DFT-PBEsol run on Cs2KIrF6 (Fm-3m, No. 225), (110) facet, 9.6 Å thick layer finished: ionization potential (IP) = 3.80 eV
DFT-PBEsol run on Mn4GeS8, (001) film, about 14 Å thick (on the ordered crystal's own axes), with O for the outermost S finished: net magnetic moment μ = 0.76 μB per atom
DFT-HSE06 run on rhombohedral perovskite lanthanum gallate, K_La center, 1 of 8 replaced finished: calculated largest Eg near the Fermi energy = 4.879 eV, calculated electronic gap between occupied and empty levels = 0.000 eV, net spin magnetic moment per cell = 2 μB, largest atomic spin magnetic moment = 0.173 μB [experimental value: undoped LaGaO3 (Pnma): band gap 4.4 eV]
DFT-r2SCAN run on RaSrS2 (R-3m), P substituting for S, 1 in 14 finished: lattice parameter a = 4.490 angstrom, c-axis length = 21.97 angstrom, ⟨dNN⟩ (dopant site, 6-fold coordination) = 3.228 angstrom, lattice volume change on a per-atom basis = 0.706 %
DFT-r2SCAN run on HfFeCoGa (F-43m, No. 216), Ni_Co center, 1 of 8 replaced finished: density of states N(E) averaged over approximately EF ± 0.4 eV = 0.456 states/eV per atom
DFT-PBEsol run on SrCd2 (Imma, No. 74), (110) facet, 8.5 Å thick layer finished: vacuum work function = 3.10 eV
DFT-r2SCAN run on Ca6AgGa5 (Cmmm, No. 65), (010) facet, 15.3 Å thick layer (remark: doubtful: the cells may differ in a second way, such as a distortion that only some of them made, so their differences needn't come from the stated change) finished: vacuum work function = 3.17 eV
r2SCAN+rVV10 run on Pb8SSe6Te (Cmmm, No. 65), Sb_Se center (site 2 of 2), 1 of 12 replaced finished: ΔE_sub = 1.98 eV
DFT-HSE06 run on ScPtNiGa (P6_3mc, No. 186), (10-10) facet, 10.8 Å thick layer (remark: doubtful: it includes the strain energy of another functional's geometry) finished: surface formation energy = 1.95 J m⁻²
HISS run on Sc2Co3Ga (P6_3/mmc, No. 194), (10-10) facet, 8.6 Å thick layer finished: vacuum work function = 3.41 eV
WC run on GaSn2Bi (I-42d, No. 122), (110) facet, 9.1 Å thick layer (remark: doubtful: it includes the strain energy of another functional's geometry) finished: surface formation energy = 0.55 J m⁻²
DFT-r2SCAN run on NbTi2SiC4 (P3m1, No. 156), (11-20) facet, 8.1 Å thick layer finished: mean nearest-neighbour distance = 1.935 angstrom, slab thickness between the outermost nuclei = 6.677 angstrom, closest atom–atom distance = 1.786 angstrom